r2SCAN+rVV10 run on AgGaTe2 in R3m finished: bulk modulus K = 46 GPa [expt.: AgGaTe2 (I-42d): bulk modulus 41.2 GPa (by x-ray diffraction under pressure, on a powder)]
r²SCAN run on YHfIr2 in P4/mmm, No. 123 finished: bulk modulus K = 168 GPa
r²SCAN run on La6BO6N3 in Cmcm, No. 63 finished: bulk modulus K = 136 GPa
r2SCAN+rVV10 run on VTe2 in C2/m, No. 12 finished: bulk modulus K = 36 GPa
r²SCAN run on Sc2ZnAl in Fm-3m, No. 225 finished: bulk modulus K = 82 GPa
r²SCAN run on Zr6MnSb2 in P-62m, No. 189 finished: bulk modulus K = 107 GPa
r²SCAN run on La2Ni4GaSi3 in P-4m2, No. 115 finished: bulk modulus K = 126 GPa
r²SCAN run on Ca4RhBi in C2/c, No. 15 finished: bulk modulus K = 29 GPa
r²SCAN run on Ba2Pd3In in R-3m, No. 166 finished: bulk modulus K = 63 GPa
r²SCAN run on CaMgSn in P-62m, No. 189 finished: bulk modulus K = 45 GPa
r²SCAN run on LaAuCd in P-62m, No. 189 finished: bulk modulus K = 74 GPa
r²SCAN run on CaCu5-type LaCu5 finished: bulk modulus K = 108 GPa
r²SCAN run on MnAlGe in Pnma, No. 62 finished: bulk modulus K = 71 GPa
r2SCAN+U run on SrCoF6 in R-3, No. 148 finished: bulk modulus K = 24 GPa
r2SCAN+rVV10 run on Ca3BiTe in Cmce, No. 64 finished: bulk modulus K = 36 GPa
r²SCAN run on Sm3Co2Ge4 in C2/m, No. 12 finished: bulk modulus K = 92 GPa
r²SCAN run on cubic Rb2TiF6 in Fm-3m finished: bulk modulus K = 19 GPa
r²SCAN run on beta-Si3N4 finished: bulk modulus K = 255 GPa [expt.: bulk modulus 236 GPa (β)]
r2SCAN+rVV10 run on ZrSe2 in P63mc finished: bulk modulus K = 33 GPa
r²SCAN run on Nb2RuB2 in P4/mnc, No. 128 finished: bulk modulus K = 283 GPa
r²SCAN run on Sc3WB7 in Cmcm finished: bulk modulus K = 204 GPa
r²SCAN run on MgCuAuAl in F-43m, No. 216 finished: bulk modulus K = 113 GPa
r²SCAN run on Pd6AuBi in Fm-3m, No. 225 finished: bulk modulus K = 161 GPa
r²SCAN run on CuMgInF6 in P4_2nm, No. 102 finished: bulk modulus K = 84 GPa